DFT results

Crystal  Space group  Case  Theory  Remark  Highest-frequency Γ mode without LO–TO splitting [cm-1]  experiment
Ag2CdSnSe4  I-42m  -  PET-OMat-S (machine-learned potential)  without LO-TO splitting  210  -
monoclinic Cu₃Zr₂TiN₆  #12  -  DFT (r2SCAN)  without LO-TO splitting  679  -
rhombohedral LaBr₂  #160  (0001) biaxial strain, ε = +1.2%  rVV10  without LO-TO splitting  172  -
rhombohedral K₂ZnGeCl₆  #146  (101̄0) biaxial strain, ε = +1.5%  DFT (r2SCAN)  without LO-TO splitting  349  -
K2NaAsBr2Cl4  I4/mmm  -  hybrid DFT (HSE06)  without LO-TO splitting  277  -
cubic Ti₃Zn  #223  -  PET-OMAD-S (machine-learned potential)  without LO-TO splitting  273  -
hcp Hf  P63/mmc  -1% biaxial strain in the (10-10) plane  DFT-PBEsol  without LO-TO splitting  115  -
tetragonal Nb₃C₂  #127  -  MACE-MPA-0 (machine-learned potential)  without LO-TO splitting  564  -
tetragonal ordered MgS₀.₂₅Se₀.₅Te₀.₂₅  #115  +0.8% [110] uniaxial strain  DFT (r2SCAN)  without LO-TO splitting  341  -
tetragonal ordered KGa₀.₅Al₀.₅O₂  #82  -  DFT-PBEsol  without LO-TO splitting  792  -
MnP-type NiSi  #62  -1% [100] uniaxial strain  SevenNet-l3i5 (machine-learned potential)  without LO-TO splitting  358  NiSi (Pnma): highest zone-centre phonon = 398 cm⁻¹ (film, Raman scattering at room temperature)
orthorhombic ordered Cs₀.₅Li₀.₅TaO₃  #25  -  DFT-PBEsol  without LO-TO splitting  822  -
monoclinic WTlOBr₄  #12  +1.6% biaxial strain in (100), no Poisson relaxation  r2SCAN+rVV10  without LO-TO splitting  383  -
tetragonal CaLi₂Zn₂  #139  -  PET-OMat-S (machine-learned potential)  without LO-TO splitting  346  -
rhombohedral ordered In₀.₆Al₀.₄P₀.₄As₀.₆  #160  -  DFT (r2SCAN)  without LO-TO splitting  389  -
Ti4IrAu  P4/mmm  on the lattice of Ti4IrCu  hybrid DFT (HSE06)  without LO-TO splitting  382  -